With DFT-PBEsol, we obtain for NaScTe2 (P63/mmc) a θD from elastic constants of 204.8 K. Calculations on Co4PdCu (P-6) with PET-OMat-S (machine-learned potential) yield a Hill shear modulus of 72.50 GPa, a Hill-averaged Young's modulus of 191.8 GPa, a c11 of 283.5 GPa, a c12 of 143.2 GPa, a c13 of 113.6 GPa and a c33 of 316.1 GPa. Calculations on CrF2Sn2Te2 (P-4m2) (+4.5% biaxial strain in the (001) plane, other dimensions held) with DFT (r2SCAN) (remark: not the ground state) yield a magnetic moment per atom of 0.00 μ_B/atom. With PET-OMat-S (machine-learned potential), we obtain for Hf5In2N3 (R-3m) (remark: without LO-TO splitting) an ω_max(Γ) of 518 cm-1. With DFT (r2SCAN), we obtain for Ba5V5O14 (P-3m1) a density of states within about 0.4 eV of the Fermi energy of 0.265 states/eV per atom, a spin polarisation near the Fermi level of 96.73 % and a largest single-site spin moment (m_max) of 2.013 Bohr magnetons. Calculations on SeSnTe (P1) (on the lattice of WSeTe) with r2SCAN+D3(BJ) yield a calculated band gap Eg of 0.00 eV. In the lab, unstrained C10H6Cl2N2O4 (P-1) shows a volume of 12.06 Å³/atom (200 K, diffraction). Calculations on C10H6Cl2N2O4 (P-1) (-1% biaxial strain in the (001) plane) with HSE06+D3(BJ) yield a volume of 11.7 Å3/atom. Calculations on S2Si (I-42d) (at 6 GPa) with rSCAN yield an average electron effective mass of 0.40 m₀. With HSE06@PBE, we obtain for AlGa2In3P6 (Pm) (+6.75% shear strain between [010] and [100]) a calculated smallest direct gap of 1.647 eV. Calculations on GeSe2SnY4 (P2/m) with vdW-DF3-opt2 yield a calculated band gap Eg of 0.00 eV. Calculations on As2Ga2In5Sb5 (R3m) (at 2 GPa) with DFT-PBEsol yield a volume of 29.9 Å3/atom. With hybrid DFT (HSE06), we obtain for NaBaCoH6 (F-43m) (+2.25% shear strain between [110] and [001]) a mean distance to the closest neighbouring atom of 1.794 Å, a shortest Co nearest-neighbour distance of 1.547 Å and a d_max from Co to its first coordination shell of 1.549 Å. Calculations on MgPb3S6Sn2 (P3m1) (-0.5% biaxial strain in the (0001) plane) with DFT-PBEsol yield a volume of 23.6 Å3/atom. When unstrained MoNiO4 (C2/m) is measured, the ordered moment is 1.62 μB (for Ni, 1.5 K, neutron powder diffraction). With v2-sregTM, we obtain for α-MoNiO4 (C2/m) (+2.4% biaxial strain in the (100) plane) a largest single-site spin moment (m_max) of 1.631 Bohr magnetons. With PET-OMAD-S (machine-learned potential), we obtain for Bi3Hg3SeTe5 (Cm) a formation energy from the elements of -0.18 eV per atom. With DFT (r2SCAN), we obtain for HfPd6Ge6 (P6/mmm) a formation energy from the elements of -0.31 eV per atom.